Relaxed structures from a DFT study of interstitial Ta in La2O3 (Ia-3)

They can include metastable forms and reference structures, such as a clean host or a free molecule. Learned potentials proposed many of the starting structures, and made any amorphous part.

A periodic cell (La32O48Ta, charge +3, net moment 2 μB), relaxed in DD-RSH-CAM:
81
Lattice="0 0 -11.3787 0 11.3787 0 11.3787 0 0" pbc="T T T"
La 5.694 11.372 -11.373
O 7.223 4.253 -10.288
O 4.115 1.476 -10.227
O 1.593 7.143 -10.189
O 9.451 9.828 -9.952
O 10.19 1.593 -9.923
O 1.186 4.095 -9.9
O 4.445 9.791 -9.941
O 7.127 1.243 -9.792
O 4.226 4.56 -9.83
O 7.115 7.613 -9.829
O 1.434 10.287 -9.844
O 9.829 7.115 -9.447
La 5.639 2.865 -8.889
La 0.233 8.548 -8.803
La 3.163 0.041 -8.557
La 8.805 0.231 -8.518
La 8.262 5.456 -8.549
La 2.525 5.647 -8.509
Ta 8.534 8.533 -8.533
La 5.456 8.518 -8.264
La 0.049 2.822 -8.178
O 7.239 9.951 -7.62
O 9.94 4.444 -7.275
O 1.462 1.127 -7.236
O 4.503 1.592 -7.167
O 4.255 6.778 -7.223
O 9.952 9.453 -7.238
O 6.877 4.094 -7.143
O 7.617 7.238 -7.115
O 1.244 7.275 -7.126
O 4.095 9.922 -6.878
O 9.844 1.433 -6.779
O 1.573 4.211 -6.839
La 5.625 0.034 -5.678
La 2.836 2.503 -5.689
La 5.679 5.625 -5.653
La 11.373 5.694 -5.694
La 0.034 0.009 -5.625
La 8.558 3.162 -5.647
La 2.866 8.178 -5.639
La 8.519 8.803 -5.455
O 7.236 1.461 -4.561
O 4.151 4.227 -4.551
O 1.594 9.899 -4.503
O 9.792 7.125 -4.445
O 6.779 9.843 -4.255
O 4.228 1.136 -4.151
O 1.137 1.536 -4.228
O 10.228 4.114 -4.211
O 4.561 7.236 -4.226
O 7.168 4.502 -4.095
O 1.478 6.838 -4.115
O 9.924 10.188 -4.095
La 5.689 2.835 -3.185
La 0.042 8.509 -3.163
La 8.179 0.048 -2.866
La 3.185 5.687 -2.852
La 2.503 -0.001 -2.835
La 8.888 5.639 -2.822
La 0 2.852 -2.503
La 5.647 8.557 -2.525
O 9.9 1.184 -1.593
O 7.143 6.877 -1.593
O 4.211 10.227 -1.573
O 6.839 1.573 -1.477
O 4.551 4.15 -1.46
O 1.46 4.55 -1.537
O 1.127 9.83 -1.462
O 10.288 7.223 -1.433
O 4.095 7.166 -1.185
O 7.275 9.94 -1.243
O 1.537 1.46 -1.137
O 9.831 4.225 -1.127
La 8.547 8.262 -0.233
La 5.654 5.678 -0.063
La 0.01 0.062 -0.035
La 8.51 2.524 -0.041
La 2.853 3.184 0
La 0.063 5.653 -0.01
La 2.823 8.888 -0.05

A periodic cell (La32O48Ta, charge +2, net moment 3 μB), relaxed in DD-RSH-CAM:
81
Lattice="0 0 -11.3787 0 11.3787 0 11.3787 0 0" pbc="T T T"
La 0.029 5.678 -11.374
La 5.692 11.375 -11.375
O 7.232 4.229 -10.269
O 4.108 1.479 -10.222
O 1.59 7.145 -10.198
O 9.638 9.83 -9.983
O 10.199 1.59 -9.921
O 1.173 4.107 -9.903
O 4.471 9.796 -9.943
O 7.125 1.218 -9.796
O 4.226 4.556 -9.819
O 7.084 7.428 -9.831
O 1.459 10.268 -9.835
O 9.831 7.083 -9.637
La 5.649 2.856 -8.887
La 0.182 8.546 -8.825
La 3.171 0.031 -8.552
La 8.825 0.18 -8.519
La 8.242 5.507 -8.547
La 2.518 5.656 -8.515
Ta 8.534 8.533 -8.533
La 0.04 2.831 -8.18
La 5.507 8.519 -8.242
O 7.236 9.983 -7.43
O 9.943 4.47 -7.271
O 1.462 1.131 -7.248
O 4.516 1.58 -7.163
O 4.23 6.797 -7.232
O 9.983 9.637 -7.236
O 6.868 4.097 -7.146
O 7.429 7.235 -7.084
O 1.218 7.27 -7.124
O 4.099 9.92 -6.868
O 9.835 1.458 -6.798
O 1.58 4.208 -6.844
La 5.66 0.009 -5.692
La 2.842 2.494 -5.687
La 8.552 3.171 -5.657
La 5.693 5.659 -5.678
La 11.375 5.691 -5.691
La 0.01 11.374 -5.661
La 2.857 8.18 -5.648
La 8.52 8.824 -5.507
O 7.249 1.461 -4.557
O 4.145 4.229 -4.551
O 9.797 7.124 -4.471
O 1.581 9.903 -4.516
O 1.137 1.542 -4.229
O 10.223 4.107 -4.209
O 4.558 7.248 -4.227
O 6.799 9.835 -4.23
O 4.229 1.136 -4.145
O 7.163 4.515 -4.107
O 1.479 6.844 -4.108
O 9.921 10.198 -4.099
La 5.687 2.84 -3.194
La 0.031 8.514 -3.17
La 8.18 0.038 -2.856
La 2.495 0 -2.841
La 8.887 5.649 -2.833
La 3.194 5.687 -2.847
La 0.001 2.847 -2.494
La 5.657 8.551 -2.518
O 9.904 1.172 -1.581
O 7.146 6.868 -1.589
O 4.209 10.222 -1.579
O 6.844 1.58 -1.48
O 4.551 4.145 -1.459
O 1.459 4.551 -1.543
O 10.268 7.231 -1.458
O 1.131 9.818 -1.461
O 4.107 7.163 -1.172
O 7.27 9.942 -1.218
O 1.543 1.458 -1.137
O 9.818 4.226 -1.131
La 8.547 8.242 -0.181
La 11.374 0.027 -0.01
La 8.515 2.516 -0.032
La 2.847 3.193 -0.001
La 5.678 5.691 -0.028
La 2.831 8.886 -0.04

A periodic cell (La32O48Ta, charge +1, net moment 2 μB), relaxed in DD-RSH-CAM with forces of up to 0.13 eV/Å left:
81
Lattice="0 0 -11.3787 0 11.3787 0 11.3787 0 0" pbc="T T T"
La 11.354 0.003 -11.372
La 2.832 3.19 -11.372
La 0.001 5.685 -11.36
La 5.69 11.367 -11.372
O 7.23 4.208 -10.266
O 4.099 1.471 -10.219
O 1.579 7.136 -10.197
O 9.707 9.849 -10.006
O 10.2 1.593 -9.921
O 1.157 4.101 -9.894
O 4.469 9.787 -9.945
O 7.12 1.209 -9.801
O 4.214 4.542 -9.807
O 7.032 7.354 -9.831
O 1.475 10.265 -9.839
O 9.826 7.061 -9.637
La 5.646 2.846 -8.884
La 0.156 8.559 -8.819
La 3.172 0.018 -8.545
La 8.84 0.148 -8.524
La 8.213 5.519 -8.533
La 2.502 5.65 -8.512
Ta 8.526 8.523 -8.528
La 0.027 2.821 -8.173
La 5.517 8.488 -8.238
O 7.226 9.985 -7.419
O 1.46 1.125 -7.25
O 9.932 4.458 -7.256
O 4.516 1.567 -7.162
O 4.199 6.78 -7.218
O 10.02 9.692 -7.225
O 6.851 4.075 -7.136
O 7.345 7.197 -7.051
O 1.204 7.258 -7.113
O 4.093 9.91 -6.859
O 9.823 1.459 -6.79
O 1.574 4.196 -6.838
La 2.841 2.476 -5.684
La 5.699 5.664 -5.684
La 11.363 5.679 -5.684
La 11.363 11.349 -5.674
La 5.673 11.361 -5.697
La 8.541 3.169 -5.65
La 2.847 8.173 -5.647
La 8.525 8.799 -5.561
O 7.249 1.448 -4.549
O 4.128 4.218 -4.539
O 9.808 7.109 -4.471
O 1.57 9.894 -4.517
O 1.136 1.54 -4.224
O 10.218 4.094 -4.196
O 4.543 7.236 -4.221
O 6.779 9.826 -4.227
O 4.226 1.126 -4.141
O 7.157 4.509 -4.098
O 1.475 6.832 -4.101
O 9.928 10.204 -4.084
La 5.68 2.835 -3.196
La 0.018 8.508 -3.161
La 8.175 0.009 -2.856
La 3.19 5.678 -2.833
La 8.878 5.658 -2.822
La 2.485 11.368 -2.846
La 11.373 2.834 -2.482
La 5.656 8.537 -2.517
O 9.896 1.159 -1.58
O 7.125 6.842 -1.595
O 4.199 10.214 -1.577
O 6.834 1.573 -1.483
O 4.537 4.126 -1.453
O 1.448 4.542 -1.537
O 10.273 7.221 -1.451
O 1.13 9.81 -1.457
O 4.103 7.152 -1.161
O 7.245 9.937 -1.208
O 1.545 1.449 -1.14
O 9.803 4.219 -1.128
La 8.527 8.246 -0.117
La 8.51 2.498 -0.029
La 5.69 5.697 -0.005
La 2.826 8.872 -0.031

A periodic cell (La32O48Ta, net moment 1 μB), relaxed in DD-RSH-CAM:
81
Lattice="0 0 -11.3787 0 11.3787 0 11.3787 0 0" pbc="T T T"
La 2.833 3.195 -11.371
La 5.701 5.708 -11.373
La 5.682 11.367 -11.373
La 11.341 11.368 -11.353
La 11.371 5.699 -11.343
O 7.219 4.206 -10.282
O 4.097 1.478 -10.219
O 1.6 7.125 -10.209
O 9.705 9.847 -10.027
O 10.207 1.597 -9.929
O 1.158 4.099 -9.893
O 7.027 7.341 -9.853
O 4.468 9.806 -9.947
O 7.107 1.204 -9.812
O 4.221 4.544 -9.806
O 1.465 10.276 -9.834
O 9.85 7.024 -9.707
La 5.659 2.853 -8.882
La 0.108 8.537 -8.817
La 3.166 0.015 -8.546
La 8.815 0.105 -8.513
La 8.237 5.563 -8.544
La 2.507 5.653 -8.512
Ta 8.526 8.523 -8.529
La 0.015 2.813 -8.174
La 5.566 8.508 -8.24
O 1.453 1.123 -7.251
O 7.202 10.022 -7.349
O 4.515 1.569 -7.164
O 9.945 4.464 -7.245
O 4.209 6.77 -7.222
O 10.025 9.705 -7.204
O 6.845 4.07 -7.128
O 1.207 7.24 -7.11
O 7.347 7.199 -7.029
O 9.833 1.462 -6.775
O 1.577 4.189 -6.839
O 4.073 9.922 -6.848
La 2.84 2.472 -5.685
La 8.544 3.163 -5.658
La 5.712 5.679 -5.705
La 11.37 5.678 -5.684
La 2.856 8.168 -5.66
La 5.681 11.347 -5.713
La 11.35 11.337 -5.684
La 8.513 8.812 -5.569
O 7.249 1.45 -4.551
O 4.129 4.214 -4.538
O 9.809 7.104 -4.469
O 1.572 9.887 -4.518
O 1.138 1.542 -4.219
O 10.216 4.093 -4.195
O 4.549 7.246 -4.222
O 6.774 9.83 -4.212
O 4.218 1.135 -4.13
O 7.162 4.513 -4.104
O 1.481 6.833 -4.099
O 9.926 10.204 -4.075
La 5.684 2.836 -3.201
La 0.018 8.506 -3.168
La 8.172 0.012 -2.859
La 3.198 5.679 -2.837
La 8.881 5.655 -2.819
La 2.475 11.367 -2.842
La 11.369 2.831 -2.478
La 5.656 8.541 -2.509
O 9.89 1.155 -1.574
O 7.126 6.842 -1.603
O 4.192 10.213 -1.579
O 6.836 1.574 -1.483
O 4.534 4.125 -1.459
O 1.456 4.532 -1.547
O 10.279 7.216 -1.466
O 1.126 9.8 -1.456
O 4.101 7.158 -1.161
O 7.243 9.942 -1.209
O 1.546 1.453 -1.14
O 9.804 4.217 -1.127
La 8.54 8.233 -0.109
La 8.509 2.504 -0.02
La 2.818 8.878 -0.017

A periodic cell (La32O48Ta, charge -1), relaxed in HSE06:
81
Lattice="0 0 -11.3787 0 11.3787 0 11.3787 0 0" pbc="T T T"
La 5.721 5.724 -11.366
La 11.366 5.72 -11.342
La 5.719 11.346 -11.348
La 11.342 11.366 -11.347
O 7.233 4.208 -10.294
O 4.107 1.486 -10.225
O 1.614 7.126 -10.218
O 9.78 9.853 -10.058
O 4.45 9.813 -9.957
O 10.219 1.612 -9.941
O 1.165 4.098 -9.901
O 7.01 7.287 -9.854
O 7.108 1.237 -9.814
O 4.225 4.555 -9.811
O 9.854 7.009 -9.778
O 1.479 10.294 -9.833
La 5.666 2.872 -8.882
La 0.089 8.525 -8.802
La 3.167 0.027 -8.555
La 8.802 0.088 -8.541
La 8.265 5.598 -8.527
La 2.52 5.66 -8.512
Ta 8.533 8.534 -8.534
La 5.6 8.54 -8.264
La 0.023 2.816 -8.184
O 1.463 1.132 -7.256
O 9.959 4.449 -7.253
O 7.213 10.057 -7.288
O 4.524 1.588 -7.166
O 4.21 6.772 -7.234
O 10.057 9.778 -7.213
O 6.849 4.075 -7.125
O 1.239 7.253 -7.109
O 7.288 7.212 -7.009
O 9.834 1.478 -6.773
O 1.583 4.201 -6.842
O 4.075 9.94 -6.849
La 2.846 2.492 -5.687
La 8.556 3.167 -5.661
La 5.724 5.701 -5.721
La 11.348 5.719 -5.72
La 2.873 8.184 -5.666
La 5.7 11.345 -5.723
La 11.347 11.341 -5.7
La 8.541 8.802 -5.6
O 7.256 1.463 -4.556
O 4.126 4.224 -4.543
O 1.591 9.9 -4.524
O 9.814 7.107 -4.45
O 1.146 1.562 -4.225
O 10.226 4.105 -4.201
O 4.556 7.256 -4.224
O 6.774 9.833 -4.209
O 4.225 1.145 -4.125
O 7.166 4.523 -4.099
O 1.486 6.842 -4.106
O 9.941 10.218 -4.075
La 5.687 2.845 -3.195
La 0.027 8.512 -3.168
La 8.184 0.022 -2.872
La 2.493 0.001 -2.846
La 3.195 5.685 -2.843
La 8.882 5.665 -2.816
La 0.001 2.841 -2.493
La 5.661 8.555 -2.519
O 9.901 1.163 -1.59
O 1.463 4.542 -1.563
O 7.126 6.848 -1.613
O 4.201 10.224 -1.582
O 6.842 1.582 -1.486
O 4.542 4.125 -1.463
O 10.294 7.232 -1.479
O 1.133 9.809 -1.463
O 4.098 7.165 -1.165
O 7.253 9.958 -1.238
O 1.563 1.463 -1.146
O 9.811 4.224 -1.133
La 8.527 8.264 -0.089
La 8.512 2.52 -0.027
La 2.842 3.194 -0.001
La 2.817 8.882 -0.022

A periodic cell (La32O48Ta, charge -1), relaxed in DD-RSH-CAM:
81
Lattice="0 0 -11.3787 0 11.3787 0 11.3787 0 0" pbc="T T T"
La 5.721 5.718 -11.364
La 5.717 11.35 -11.35
La 11.364 5.721 -11.348
La 11.348 11.363 -11.346
O 7.235 4.207 -10.291
O 4.106 1.487 -10.219
O 1.606 7.125 -10.218
O 9.787 9.851 -10.06
O 4.451 9.818 -9.955
O 10.219 1.605 -9.942
O 1.165 4.103 -9.902
O 7.008 7.28 -9.852
O 7.111 1.236 -9.818
O 4.226 4.549 -9.811
O 9.852 7.006 -9.786
O 1.48 10.29 -9.831
La 5.673 2.869 -8.887
La 0.081 8.521 -8.808
La 3.172 0.024 -8.551
La 8.808 0.08 -8.545
La 8.259 5.607 -8.522
La 2.517 5.663 -8.516
Ta 8.534 8.533 -8.533
La 5.608 8.545 -8.259
La 0.016 2.818 -8.18
O 1.462 1.138 -7.256
O 7.215 10.059 -7.281
O 4.524 1.585 -7.164
O 9.956 4.45 -7.248
O 4.208 6.776 -7.236
O 10.06 9.786 -7.215
O 6.848 4.082 -7.125
O 1.238 7.248 -7.112
O 7.28 7.215 -7.006
O 9.832 1.48 -6.776
O 1.582 4.2 -6.848
O 4.083 9.94 -6.848
La 2.846 2.488 -5.686
La 8.551 3.171 -5.664
La 5.719 5.702 -5.721
La 11.35 5.716 -5.717
La 2.869 8.179 -5.672
La 5.703 11.345 -5.719
La 11.346 11.347 -5.703
La 8.545 8.807 -5.608
O 7.256 1.462 -4.55
O 4.127 4.223 -4.539
O 9.819 7.111 -4.451
O 1.586 9.902 -4.524
O 1.149 1.559 -4.224
O 10.219 4.105 -4.201
O 4.55 7.256 -4.226
O 6.777 9.832 -4.208
O 4.224 1.148 -4.128
O 7.164 4.523 -4.103
O 1.487 6.848 -4.107
O 9.942 10.218 -4.083
La 5.686 2.845 -3.2
La 0.025 8.515 -3.172
La 8.18 0.015 -2.87
La 2.488 0.002 -2.846
La 3.2 5.685 -2.843
La 8.887 5.672 -2.818
La 0.002 2.842 -2.489
La 5.664 8.55 -2.516
O 9.903 1.163 -1.585
O 1.464 4.539 -1.56
O 7.125 6.848 -1.605
O 4.201 10.218 -1.582
O 6.848 1.582 -1.487
O 4.539 4.128 -1.464
O 10.29 7.234 -1.48
O 1.139 9.81 -1.462
O 4.102 7.164 -1.165
O 7.248 9.955 -1.237
O 1.561 1.464 -1.149
O 9.811 4.225 -1.138
La 8.522 8.259 -0.08
La 8.516 2.515 -0.024
La 2.842 3.199 -0.002
La 2.819 8.886 -0.015

A periodic cell (La32O48Ta, charge +4, atomic moments summing to 0.7 μB), relaxed in r2SCAN:
81
Lattice="0 0 -11.3787 0 11.3787 0 11.3787 0 0" pbc="T T T"
La 0.066 5.657 -11.363
O 7.238 4.287 -10.296
O 4.121 1.495 -10.237
O 1.621 7.146 -10.162
O 4.421 9.809 -9.959
O 10.163 1.59 -9.915
O 1.187 4.079 -9.894
O 9.412 9.804 -9.944
O 7.113 1.254 -9.791
O 4.241 4.587 -9.84
O 7.174 7.796 -9.817
O 1.428 10.314 -9.848
O 9.861 7.177 -9.413
La 5.637 2.89 -8.876
La 0.328 8.552 -8.78
La 3.144 0.075 -8.573
La 8.758 0.255 -8.521
La 8.308 5.435 -8.546
La 2.543 5.615 -8.493
Ta 8.533 8.534 -8.533
La 5.359 8.517 -8.287
La 0.05 2.8 -8.19
O 7.205 9.891 -7.655
O 9.953 4.436 -7.276
O 1.446 1.104 -7.225
O 4.5 1.613 -7.171
O 6.902 4.101 -7.152
O 4.26 6.755 -7.219
O 9.893 9.272 -7.25
O 1.266 7.261 -7.107
O 7.654 7.264 -7.122
O 4.067 9.923 -6.905
O 9.827 1.404 -6.771
O 1.566 4.196 -6.829
La 5.62 0.034 -5.703
La 2.831 2.513 -5.679
La 5.694 5.624 -5.653
La 11.376 5.682 -5.687
La 0.035 0.011 -5.605
La 8.559 3.146 -5.64
La 2.877 8.186 -5.617
La 8.467 8.748 -5.358
O 7.22 1.462 -4.591
O 4.144 4.228 -4.56
O 1.597 9.902 -4.504
O 9.775 7.098 -4.425
O 4.222 1.127 -4.156
O 1.126 1.537 -4.222
O 10.23 4.1 -4.205
O 4.586 7.236 -4.226
O 6.745 9.859 -4.245
O 7.164 4.502 -4.087
O 1.482 6.834 -4.115
O 9.902 10.163 -4.103
La 5.674 2.831 -3.185
La 0.056 8.499 -3.161
La 8.186 0.084 -2.886
La 3.173 5.68 -2.858
La 2.514 0.01 -2.832
La 8.879 5.607 -2.803
La 0.013 2.86 -2.503
La 5.631 8.57 -2.528
O 9.901 1.189 -1.601
O 7.163 6.906 -1.585
O 4.206 10.235 -1.575
O 6.835 1.59 -1.484
O 4.561 4.153 -1.467
O 1.464 4.565 -1.533
O 1.102 9.833 -1.463
O 10.32 7.21 -1.444
O 7.29 9.972 -1.264
O 4.09 7.167 -1.185
O 1.544 1.462 -1.129
O 9.845 4.229 -1.098
La 8.598 8.321 -0.33
La 5.652 5.679 -0.083
La 2.81 8.884 -0.072
La 5.689 0.009 -0.002
La 11.372 0.066 -0.036
La 8.506 2.546 -0.049
La 2.855 3.18 -0.007
